Computed values

With DFT-r2SCAN, we obtain for Li2PmYS4 (space group P2/m) a heat of formation of -2.09 eV per atom.
With DFT-r2SCAN, we obtain for TaNb$_{4}$B$_{6}$ (space group Cmmm) a heat of formation of -0.83 eV per atom.
With DFT-r2SCAN, we obtain for SrInGa (space group C2/m) a heat of formation of -0.56 eV per atom.
Calculations on CsK$_{2}$Bi (space group Fm-3m) with r²SCAN+rVV10 yield a heat of formation of -0.55 eV per atom.
Calculations on Hf4TiIn (space group C2/m) with DFT-r2SCAN yield a heat of formation of -0.05 eV per atom.
Calculations on CaMg$_{9}$Ga$_{3}$ (space group C2/m) with DFT-r2SCAN yield a heat of formation of -0.13 eV per atom.
Calculations on Cs2S2O7 (space group C2/c) with DFT-r2SCAN yield a heat of formation of -1.80 eV per atom.
Calculations on Ba3Pd2Zn4 (space group C2/m) with DFT-r2SCAN yield a heat of formation of -0.40 eV per atom.
Calculations on La4SnSiTe2 (space group P2/m) with r²SCAN+rVV10 yield a heat of formation of -1.38 eV per atom.
With DFT-r2SCAN, we obtain for Hf2Pd4In3 (space group P-3m1) a heat of formation of -0.58 eV per atom.
With r²SCAN+rVV10, we obtain for C$_{6}$H$_{8}$Cl$_{2}$F$_{3}$N$_{3}$ (space group Cmcm) a heat of formation of -0.54 eV per atom.
With DFT-r2SCAN, we obtain for CuPt$_{2}$Se$_{4}$ (space group P2/m) a heat of formation of -0.38 eV per atom.
Calculations on YCuAuGe2 (space group I-4m2) with DFT-r2SCAN yield a heat of formation of -0.52 eV per atom.
With DFT-r2SCAN, we obtain for K$_{3}$Sr$_{2}$IrO$_{6}$ (space group C2/m) a heat of formation of -1.88 eV per atom.
With r²SCAN+U, we obtain for CaMnO$_{3}$ (space group Imma) a heat of formation of -2.53 eV per atom. In the lab, CaMnO3 (Pnma) shows a formation enthalpy of -2.566 eV/atom (powder).
Calculations on LaYSn$_{6}$ (space group P4/mmm) with DFT-r2SCAN yield a heat of formation of -0.48 eV per atom.